{"formula": "tetragonal NaAlTe2", "sg": "I4/mcm, No. 140", "xc": "HSE", "theoretical least direct gap [eV]": 2.03}
{"formula": "tetragonal Gd2Mg3Au5", "sg": "I4/m, No. 87", "xc": "GGA-PBE", "largest atomic moment [μB]": 6.96, "magnetisation [T]": 0.80, "size of the spin polarisation at Fermi level [%]": 0.0, "lead of parallel spins over the best other order [meV per magnetic atom]": 0.0}
{"formula": "orthorhombic Hf5Ga4Pb", "sg": "Cmcm, No. 63", "xc": "r²SCAN", "shear modulus [GPa]": 65, "Young's modulus [GPa]": 166}
{"formula": "tetragonal arsenic(V) fluoride (AsF5)", "sg": "I4, No. 79", "xc": "r2SCAN+rVV10", "volume [Å³/atom]": 12.8, "observed": "AsF5 (P63/mmc): volume 15.42 Å³/atom (diffraction)"}